Computed values

PBE+D3(BJ) predicts that a sheet of Bi3SbSe3Te3 (Cm) (1 layer) has an average electron effective mass of 0.10 m₀.
r2SCAN meta-GGA predicts that the (10-10) surface of EuIn2Bi2 (P-3m1) (13.9 Å film) (remark: doubtful: it includes the strain energy of another functional's geometry) has a surface energy of 0.48 J/m².
PBEsol+D3 predicts that the (110) face of SnGeO₄ (I4₁md) (9.4 Å film) has an ionisation energy of 7.97 eV.
revPBE predicts that La₆In₈GaGe (I4/m) (remark: doubtful: it includes the strain energy of another functional's geometry) has an alloy formation enthalpy from the I4/mcm parent compounds La₃In₄Ge and La₃In₄Ga of -9.328 meV per atom.
rVV10 gives substitutional phosphorus on the sulfur site (next to 3 Hf) in HfTiS₂Se₂ (P3m1) (1 in 8) a lattice parameter a of 3.628 angstrom, a c lattice constant of 11.79 angstrom, an average bond length at the dopant site (3 nearest neighbors) of 2.554 angstrom and a volume change per atom of -1.502 %.
DFT-LDA predicts that Sb substituting for Si (6-fold site) in Ge3Si3N8 (Imm2) (1 in 6) (remark: doubtful: it includes the strain energy of another functional's geometry) has a substitutional energy of 6.71 eV.
GFN1-xTB (tight binding) predicts that SnSi₅Ge₃C₃ (Pm) has a bulk modulus B of 104 GPa.
r2SCAN meta-GGA predicts that a neutral interstitial oxygen atom in NaLiSiH₆ (F4̄3m) (36-atom cell) has a maximum displacement of a host atom from its unrelaxed position of 1.430 angstrom.
DFT (PBE) predicts that MnCuInAl (P4mm) has a density of states N(E) averaged over approximately E_F ± 0.2 eV of 0.429 states/eV per atom, an average electron speed at the Fermi level of 4.300 10⁵ m/s, an electron spin polarization in an energy window around E_F of -5.66 % and a maximum atom-resolved spin moment of 2.733 Bohr magnetons.
DFT-LDA predicts that the (010) face of Sb₄Se₃Te₃ (C2/m) (6.2 Å film) (remark: doubtful: it includes the strain energy of another functional's geometry) has a surface energy of 0.59 J/m².
DFT-LDA gives MgIrAl2 (Fm-3m) a density of states N(E) averaged over approximately E_F ± 0.4 eV of 0.231 states/eV per atom.
DFT (PBEsol) gives the (100) face of PtPdGeSi (Pmn2₁) (7.1 Å film) a density of states N(E) averaged over approximately E_F ± 0.2 eV of 0.390 states/eV per atom.
r2SCAN meta-GGA predicts that PtSn₄ (Ccce) has a density of states N(E) averaged over approximately E_F ± 0.2 eV of 0.302 states/eV per atom.
DFT (PBE) predicts that the (112̄0) face of Zn₂PI (R3m) (6.0 Å film) (remark: doubtful: it includes the strain energy of another functional's geometry) has a surface energy of 0.27 J/m².
DFT (PBEsol) predicts that Zn substituting for Fe (next to 8 Fe) in Fe7Co (Im-3m) (14.3% Zn) has a lattice parameter a of 5.652 angstrom, an average bond length at the dopant site (8 nearest neighbors) of 2.448 angstrom and a volume change per atom of 2.964 %.
RPBE gives the (110) face of stishovite (silicon(IV) oxide) (P4₂/mnm) (15.0 Å film) a calculated bandgap of 3.76 eV. As measured, bulk SiO2 (P42/mnm) has an optical gap of 8.75 eV (single crystal, 290 K, optical absorption threshold).
DFT (PBE) predicts that the (010) surface of beta-Ga2Se3 (Cc) (11.7 Å film) has an ionisation energy of 5.28 eV.
PET-OMat-S (machine-learned potential) predicts that the (010) face of Hf₂VCN₂ (Imm2) (6.6 Å film) has a surface energy of 1.20 J/m².
DFT-LDA predicts that Sc₃In₃Y₂N₈ (Pm) (remark: doubtful: it includes the strain energy of another functional's geometry) has an alloy formation enthalpy from the P21/m parent compounds Sc₃YN₄ and In₃YN₄ of 44.52 meV per atom.
r2SCAN meta-GGA predicts that MgZnGeS4 (Imma) has a ΔH_f of -0.76 eV/atom.
DFT (PBEsol) gives Mg3ZnS4 (Cmmm) a cell volume per atom of 17.0 Å3/atom.
PBE+D3(BJ) predicts that a two-dimensional (2D) nanosheet of MoSeTe (Cm) (1 layer) has a cleavage energy of 0.62 J/m².
DFT (PBEsol) gives the (100) surface of LiCuBr2 (Pmn21) (6.0 Å film) a mean nearest-neighbour distance of 2.403 angstrom, a z_max − z_min of the slab's atomic positions of 4.517 angstrom and a shortest interatomic contact of 2.343 angstrom.
DFT (PBEsol) predicts that barium disulfide (Cmcm) has a cell volume per atom of 30.4 Å3/atom. Measurements on BaS2 (C2/c) find a volume of 29.04 Å³/atom (diffraction).
DFT (PBE) gives HfZrTi2Si4 (Pm) a lattice parameter a of 5.162 angstrom, a lattice parameter b of 3.718 angstrom, a c lattice constant of 6.781 angstrom and an angle β between the conventional lattice vectors a and c of 91.06 °.
DFT-LDA predicts that a neutral As vacancy (site 1 of 2) in TiP-type ZrAs (P63/mmc) (32-atom cell) has a density of states N(E) averaged over approximately E_F ± 0.4 eV of 0.481 states/eV per atom.
PBE+D3(BJ) gives In₂GaAsSb₂ (P3m1) a calculated E_gap (HOMO-LUMO) of 0.000 eV.
DFT (PBE) predicts that the (010) face of HfZrSi₂ (Pmc2₁) (10.6 Å film) has a surface energy of 2.27 J/m².
PW91 predicts that a neutral vacancy on the antimony sublattice in trilithium antimonide (Fm3̄m) (32-atom cell) (remark: doubtful: the moment doesn't fit the electron count, so bands are partly filled on this k-mesh) has a calculated largest E_g near the Fermi energy of 0.281 eV and a calculated E_gap (HOMO-LUMO) of 0.000 eV. Measurements on undoped Li3Sb (β, Fm-3m) find a band gap of 1.25 eV.
GLLB-SC gives Mg₂GeSiN₄ (Pc) a calculated bandgap of 5.51 eV.
DFT (PBEsol) predicts that the (010) surface of ZrTiSiGe (P21/m) (3.7 Å film) has a work function Φ of 3.99 eV.
DFT (PBE) predicts that substitutional ruthenium on the indium site (site 4 of 4) in In₄AlP₅ (Cm) (1 in 12) has a lattice parameter a of 7.150 angstrom, a lattice parameter b of 4.125 angstrom, a c lattice constant of 16.93 angstrom, an average bond length at the dopant site (4 nearest neighbors) of 2.276 angstrom and a volume change per atom of -2.083 %.